| compound | space group | theory | volume [Å³/atom] | experimental value |
|---|---|---|---|---|
| SSeSr2 | R3m | vdW-DF3-opt1 | 28.3 | - |
| scheelite-type HfO4Si | - | PBEsol | 9.6 | HfO4Si (I41/amd): volume 10.73 Å³/atom (diffraction) |